Within DFT (PBEsol), Nb5VC6 (P-3m1) is found to have a lowest optical phonon frequency at Γ (imaginary shown as negative) of 106.2 cm-1. SrCaRh4Sn4 (Cmmm) was studied in rev-vdW-DF2, where its V/N equals 23.0 Å³ per atom. SnPb2SiO8 (C2/m) was studied in DFT (PBEsol), where its bulk modulus B0 equals 167 GPa. Within r2SCAN meta-GGA, Si5C3 (R3m) (uniaxial strain ε = +2% along [0001]) is found to have a lowest optical phonon frequency at Γ (imaginary shown as negative) of 109.7 cm-1. Within PET-OMat-S (machine-learned potential), La5YAu4In2 (I4mm) is found to have a formation enthalpy of -0.71 eV/atom. Measurements on Pd (Fm-3m) find a Debye temperature of 270 K (resistivity, Bloch-Grüneisen fit, high-temperature value (theta/3 to theta)). Measurements on Pd (fcc, Fm-3m) find a transverse speed of sound of 1900 m/s. dhcp Pd was studied in DFT (PBEsol), where its aggregate shear-wave velocity VS equals 2.016 km s⁻¹ and its Debye characteristic temperature from elastic data equals 277.4 K. Within MACE-MPA-0 (machine-learned potential), Zn3Al2S5Se (R3) (biaxially strained by -1% in the (0001) plane) is found to have a total energy per atom referenced to zero strain of 1.424 meV per atom and a mean in-plane stress σ∥ (positive = tensile) of -1.058 GPa. Experiment gives unstrained NbTe2 (C2/m) a band gap of 0 eV (a metal, no gap). Within r2SCAN+rVV10, 1T-NbTe2 (P-3m1) (uniaxial [11-20] strain of +2.25%, laterally clamped) is found to have a calculated bandgap of 0.00 eV. LaRh3Al2 (P6/mmm) was studied in rev-vdW-DF2, where its DOS within ~0.2 eV of EF equals 0.522 states/eV per atom, its G_Hill equals 72.68 GPa, its E_Hill equals 185.6 GPa, its elastic stiffness constant C11 equals 234.2 GPa, its elastic stiffness constant C12 equals 69.55 GPa and its elastic stiffness constant C13 equals 100.5 GPa. Within r2SCAN+D3(BJ)-ATM, Fr2Ga2P2O (C2/m) is found to have a V/N of 25.6 Å³ per atom. Within HSE06 hybrid DFT, AlRuGa (Cmcm) is found to have a bulk modulus B0 of 187 GPa. Ga5P3Sb2 (R3m) was studied in HSE06 hybrid DFT, where its V/N equals 23.6 Å³ per atom. Within HSE06 hybrid DFT, LiSrP (P-6m2) is found to have a calculated bandgap of 1.44 eV. As measured, CaAgAs (P-62m) has a volume of 21.32 Å³/atom (diffraction). CaAgAs (F-43m) was studied in DFT (PBEsol), where its V/N equals 22.5 Å³ per atom. Hf2Te (I4/mmm) was studied in DFT (PBEsol), where its formation enthalpy equals -0.36 eV/atom. Ag2Cu3Al2 (C2/m) was studied in HSE06 hybrid DFT, where its V/N equals 14.3 Å³ per atom.